NaInGe2O6 in No. 15 / r2SCAN / cell volume per atom: 12.4 Å3/atom; vs experiment: volume 12.54 Å³/atom (293 K, diffraction)
Hf2Pt9Au in No. 123 / r2SCAN / average Bader charge of Hf: 2.00 e / average Bader charge of Pt: -0.44 e / average Bader charge of Au: -0.01 e
TiCrAlC in No. 186 / r2SCAN / modulus of rigidity (G): 122 GPa / modulus of elasticity in tension: 282 GPa / Poisson's ratio: 0.16 / calculated density: 4.62 g/cm3 / hydrostatic bulk modulus: 136 GPa / universal anisotropy index (5G_V/GR + KV/KR − 6): 0.04
Na2ZrMo3O12 in No. 15 / r2SCAN / modulus of rigidity (G): 29.6 GPa / modulus of elasticity in tension: 75.4 GPa / Poisson's ratio: 0.27 / calculated density: 4.56 g/cm3 / hydrostatic bulk modulus: 53.4 GPa / universal anisotropy index (5G_V/GR + KV/KR − 6): 0.79
LaY6Sc in No. 123 / r2SCAN / average Bader charge of La: -0.19 e / average Bader charge of Y: 0.21 e / average Bader charge of Sc: -0.78 e
Mg2Hf in I4/mmm / r2SCAN / magnetic moment per atom: 0.00 μ_B/atom
LiAg5Cl8 in No. 82 / r2SCAN / Fermi-level density of states: 0.63 per eV per atom
LiInP2O7 in No. 4 / HSE06 / calculated direct gap Eg^dir: 6.29 eV / calculated energy gap including spin-orbit interaction: 6.21 eV
SrIrO3 in No. 167 / r2SCAN / absorption cross section per particle volume (C_abs/V) for a small sphere immersed in water, 400 to 700 nm: 20 μm²/μm³ / absorption cross section per particle volume (C_abs/V) for a small sphere immersed in water, 700 to 1350 nm: 10 μm²/μm³
La2Cu4InGa3 in No. 115 / r2SCAN / reflectance at 450 nm: 49 % / reflectance at 550 nm: 52 % / reflectance at 633 nm: 56 % / reflectance at 650 nm: 57 %
RbKAs3 in Fmmm / r2SCAN+rVV10 / electron m* (∥ a): 0.30 m0 / electron effective mass along [001]: 1.2 m0 / conduction-band effective mass along b: 2.2 m0
ZrTaAu in No. 129 / r2SCAN / L*: 76 / CIELAB a* (+ red, − green): -1 / b* value: -2 / CIE 1976 a,b chroma: 3
Ta2MoSi6 in No. 21 / r2SCAN / mean ε2 over 800–2500 nm (interband only, no Drude term): 18
K2TiH2F8 in No. 14 / r2SCAN shifted to the HSE06 gap / long-wavelength refractive index: 1.44 / high-frequency dielectric constant ε∞: 2.07 / refractive index at 589 nm: 1.45 / Δn (long-wavelength limit): 0.035 / Δn(589 nm): 0.037 / Abbe value: 62
La3NpO7 in No. 2 / r2SCAN / electron effective mass in a direction tilted 6 degrees from the c axis: 17 m0 / me* at 6° from b: 28 m0
SrCuSb2 in P4/nmm / r2SCAN+rVV10 / Fermi-level density of states: 0.45 per eV per atom
Ag2UW2O10 in No. 62 / r2SCAN / E_hull: 0.0 meV atom⁻¹ / atomisation energy per atom: 5.86 eV per atom / calculated density: 8.06 g/cm3 / energy of formation including the spin-orbit interaction: -2.160 eV per atom
RaRhF5 in No. 71 / r2SCAN shifted to the HSE06 gap / calculated onset–gap separation (E_onset − E_gap): 0.29 eV / absorption threshold for vertical transitions at α = 10 μm⁻¹: 6.98 eV / direct optical absorption coefficient α at λ = 589 nm: 0.00 per μm / photovoltaic efficiency limit of a 0.5 μm film from direct optical transitions: 8.0 %
Ta6VFe5 in No. 65 / r2SCAN / size of the spin moment per tantalum atom with spin-orbit interaction included: 0.30 μB / size of the spin moment per vanadium atom with spin-orbit interaction included: 0.50 μB / total spin magnetization with SOC: 5.23 μB per formula unit
LaRhPt in Imma / r2SCAN / L*: 80 / CIELAB a* (+ red, − green): 4 / b* value: 5 / CIE 1976 a,b chroma: 7
PaPu2Zn6 in No. 166 / r2SCAN / magnetic moment at the Pa site: 0.84 μB / magnetic moment at the Pu site: 4.97 μB
K2NaInCl4 in P2/m / r2SCAN+rVV10 shifted to the HSE06 gap / absorption threshold for vertical transitions at α = 1 μm⁻¹: 4.10 eV / calculated onset–gap separation (E_onset − E_gap): 0.21 eV / absorption threshold for vertical transitions at α = 10 μm⁻¹: 4.42 eV / direct optical absorption coefficient α at λ = 589 nm: 0.00 per μm / photovoltaic efficiency limit of a 0.5 μm film from direct optical transitions: 0.0 %
AcFePH in No. 129 / r2SCAN / interband imaginary permittivity ε″ at 0.5 eV: 18 / interband imaginary permittivity ε″ at 0.75 eV: 13 / interband imaginary permittivity ε″ at 1 eV: 8.8 / interband imaginary permittivity ε″ at 1.25 eV: 9.4 / interband imaginary permittivity ε″ at 1.5 eV: 12 / interband imaginary permittivity ε″ at 2 eV: 12
Ti3TaCo4 in No. 166 / r2SCAN / heat of formation: -0.34 eV per atom
Rh5Cu2SiB2 in P4/mbm / r2SCAN / average Bader volume per Rh atom: 14.7 Å^3 / average Bader volume per Cu atom: 11.0 Å^3 / average Bader volume per Si atom: 9.7 Å^3 / average Bader volume per B atom: 6.5 Å^3
InSn2 in I4/mmm / r2SCAN / heat of formation: 0.16 eV per atom
Mg2Ag3Au3 in No. 71 / r2SCAN / interband imaginary permittivity ε″ at 0.5 eV: 77 / interband imaginary permittivity ε″ at 0.75 eV: 67 / interband imaginary permittivity ε″ at 1 eV: 47 / interband imaginary permittivity ε″ at 1.25 eV: 24 / interband imaginary permittivity ε″ at 1.5 eV: 15 / interband imaginary permittivity ε″ at 2 eV: 6.1
C14H8O2N2Br2 in No. 2 / r2SCAN+rVV10 / conduction-band effective mass: 3.70 m0
CsPaH2Cl8 in No. 2 / r2SCAN + SOC / energy separation of the spin-split valence bands: 0.00 meV / linear spin-splitting coefficient for holes: 0.00 eV Å / CB spin splitting: 0.00 meV / spin-splitting parameter α of the conduction band: 0.00 eV Å
UPuFeRu in No. 216 / r2SCAN / absorption cross section per particle volume (C_abs/V) for a small sphere immersed in water, 400 to 700 nm: 8.0 μm²/μm³ / absorption cross section per particle volume (C_abs/V) for a small sphere immersed in water, 700 to 1350 nm: 2.1 μm²/μm³
MgNiRh2B in No. 123 / r2SCAN / logarithmic volume derivative of the magnetic moment: 0.71 / hydrostatic bulk modulus: 182 GPa
HfNbAs in Pnma / r2SCAN / absorption cross section per particle volume (C_abs/V) for a small sphere immersed in water, 400 to 700 nm: 13 μm²/μm³ / absorption cross section per particle volume (C_abs/V) for a small sphere immersed in water, 700 to 1350 nm: 4.9 μm²/μm³